compound	space group	system	theory	remark	result	experiment
CaNiBN	P4/nmm	-	HSE06 hybrid DFT	-	computed energy gap 0.00 eV	-
trigonal Ti6N	P-31m, trigonal	(0001) biaxial strain, ε∥ = +1.5%, ε⊥ = 0	HSE06 hybrid DFT	without LO-TO splitting	highest Γ-point phonon frequency 541 cm^-1	-
monoclinic MnPd2	C2/m, monoclinic	-	SevenNet-0 (machine-learned potential)	not the ground state	bulk modulus 107 GPa	-
GaAl4P5	I-4m2	-	WC	doubtful	CBM effective mass 0.32 m₀	-
B4PAsSb2	R3m	-	DFT (PBEsol)	-	enthalpy of formation 0.18 eV atom⁻¹	-
monoclinic SrPdO3	C2/m, monoclinic	-1% (010) biaxial strain	r2SCAN meta-GGA	-	longest center-to-vertex distance in the Pd coordination polyhedron 2.019 Å; strain perpendicular to the (010) plane 0.690 %	-
tetragonal CaSe2	I4/mcm, tetragonal	-	SOGGA11	-	average volume per atom 24.3 Å³/atom	-
rhombohedral In2Ga2SSe3	R3m, rhombohedral	-	rVV10	-	average volume per atom 27.2 Å³/atom	-
monoclinic Be2ZnCdSe4	Pc, monoclinic	-	DFT-LDA	-	computed energy gap 1.95 eV	-
trigonal Hf2NbC3	P-3m1, trigonal	-	PBEsol+DMFT	-	largest screened d-shell local moment in the paramagnetic phase 0.067 μ_B; max. d-shell μ_inst 1.647 μ_B; effective mass enhancement 1.032	-
t-lanthanum orthoniobate	-	uniaxial strain ∥ [001]: -1.5%	GW (G0W0 from HSE06)	-	computed energy gap 6.44 eV	unstrained LaNbO4 (monoclinic fergusonite, C2/c): band gap 4.35 eV (powder, UV-vis diffuse reflectance)
CaMg5Sb4	P-3m1	-	DFT (PBEsol)	-	elastic constant C33 74.54 GPa; elastic constant C44 20.34 GPa; VRH Poisson's ratio 0.287; longitudinal wave velocity of the polycrystalline aggregate 4.263 km/s; transverse acoustic velocity vT in polycrystalline form 2.328 km/s; Debye temperature (elastic) 258.1 K	-